DFT results

[a learned potential, at 300 K with vibrations, on a structure that the potential relaxed and DFT didn't] tetragonal Ag4CuDyMg4 [P4mm, tetragonal]: volume at 300 K with vibrations by a learned potential = 18.65 Å³ per atom
[a learned potential, at 300 K with vibrations, on a structure that the potential relaxed and DFT didn't] orthorhombic holmium digallide [Imma, orthorhombic]: volume at 300 K with vibrations by a learned potential = 19.90 Å³ per atom; vs experiment: HoGa2 (P6/mmm): volume = 20.51 Å³/atom (diffraction)
[a learned potential, at 300 K with vibrations, on a structure that the potential relaxed and DFT didn't] orthorhombic BNV3 [Cmcm, orthorhombic]: volume at 300 K with vibrations by a learned potential = 9.95 Å³ per atom
[a learned potential, at 300 K with vibrations, on a structure that the potential relaxed and DFT didn't] orthorhombic B6CeCr2 [Immm, orthorhombic]: volume at 300 K with vibrations by a learned potential = 9.32 Å³ per atom; vs experiment: volume = 9.40 Å³/atom (diffraction)
[a learned potential, at 300 K with vibrations, on a structure that the potential relaxed and DFT didn't] monoclinic B2GdNdO6 [P2_1/m, monoclinic]: volume at 300 K with vibrations by a learned potential = 11.33 Å³ per atom
[a learned potential, at 300 K with vibrations, on a structure that the potential relaxed and DFT didn't] tetragonal GaSb2Ti5 [I4/mcm, tetragonal]: volume at 300 K with vibrations by a learned potential = 17.73 Å³ per atom
[a learned potential, at 300 K with vibrations, on a structure that the potential relaxed and DFT didn't] tetragonal Ge2InYb2 [P4/mbm, tetragonal]: volume at 300 K with vibrations by a learned potential = 22.53 Å³ per atom; vs experiment: volume = 22.30 Å³/atom (120 K, diffraction)
[a learned potential, at 300 K with vibrations, on a structure that the potential relaxed and DFT didn't] K2Te [Pnma]: volume at 300 K with vibrations by a learned potential = 40.64 Å³ per atom; vs experiment: K2Te (Fm-3m): volume = 46.50 Å³/atom (diffraction)
[a learned potential, at 300 K with vibrations, on a structure that the potential relaxed and DFT didn't] tetragonal Al2CuP4Si [I-42m, tetragonal]: volume at 300 K with vibrations by a learned potential = 19.13 Å³ per atom
[a learned potential, at 300 K with vibrations, on a structure that the potential relaxed and DFT didn't] orthorhombic AlNbO8Pt2 [Imm2, orthorhombic]: volume at 300 K with vibrations by a learned potential = 10.52 Å³ per atom
[a learned potential, at 300 K with vibrations, on a structure that the potential relaxed and DFT didn't] cubic LiLuPd2 [Fm-3m, cubic]: volume at 300 K with vibrations by a learned potential = 17.17 Å³ per atom
[a learned potential, at 300 K with vibrations, on a structure that the potential relaxed and DFT didn't] rhombohedral CoMg2MoO6 [R3, rhombohedral]: volume at 300 K with vibrations by a learned potential = 10.57 Å³ per atom
[a learned potential, at 300 K with vibrations, on a structure that the potential relaxed and DFT didn't] cubic NbZn3Zr4 [Im-3m, cubic]: volume at 300 K with vibrations by a learned potential = 18.97 Å³ per atom
[a learned potential, at 300 K with vibrations, on a structure that the potential relaxed and DFT didn't] orthorhombic B3CoV [Cmcm, orthorhombic]: volume at 300 K with vibrations by a learned potential = 7.84 Å³ per atom; vs experiment: volume = 7.95 Å³/atom (diffraction)
[a learned potential, at 300 K with vibrations, on a structure that the potential relaxed and DFT didn't] SrAu4Cd2 [I4/mmm]: volume at 300 K with vibrations by a learned potential = 20.60 Å³ per atom
[a learned potential, at 300 K with vibrations, on a structure that the potential relaxed and DFT didn't] trigonal BaMg2Sb2 [P-3m1, trigonal]: volume at 300 K with vibrations by a learned potential = 32.08 Å³ per atom; vs experiment: volume = 31.92 Å³/atom (diffraction)
[a learned potential, at 300 K with vibrations, on a structure that the potential relaxed and DFT didn't] tetragonal AgNaTe [P4/nmm, tetragonal]: volume at 300 K with vibrations by a learned potential = 25.59 Å³ per atom
[a learned potential, at 300 K with vibrations, on a structure that the potential relaxed and DFT didn't] La4Pt3 [I-43d]: volume at 300 K with vibrations by a learned potential = 26.94 Å³ per atom
[a learned potential, at 300 K with vibrations, on a structure that the potential relaxed and DFT didn't] cubic HgInNi2 [Fm-3m, cubic]: volume at 300 K with vibrations by a learned potential = 15.09 Å³ per atom
[a learned potential, at 300 K with vibrations, on a structure that the potential relaxed and DFT didn't] cubic Ba5Ge6Pd6 [Im-3m, cubic]: volume at 300 K with vibrations by a learned potential = 23.81 Å³ per atom
[a learned potential, at 300 K with vibrations, on a structure that the potential relaxed and DFT didn't] orthorhombic BaBiK [Pnma, orthorhombic]: volume at 300 K with vibrations by a learned potential = 42.23 Å³ per atom
[a learned potential, at 300 K with vibrations, on a structure that the potential relaxed and DFT didn't] orthorhombic OsY3 [Pnma, orthorhombic]: volume at 300 K with vibrations by a learned potential = 26.63 Å³ per atom
[a learned potential, at 300 K with vibrations, on a structure that the potential relaxed and DFT didn't] cubic Sn3Y4 [I-43d, cubic]: volume at 300 K with vibrations by a learned potential = 28.15 Å³ per atom
[a learned potential, at 300 K with vibrations, on a structure that the potential relaxed and DFT didn't] tetragonal LiO4PV [P4_122, tetragonal]: volume at 300 K with vibrations by a learned potential = 9.29 Å³ per atom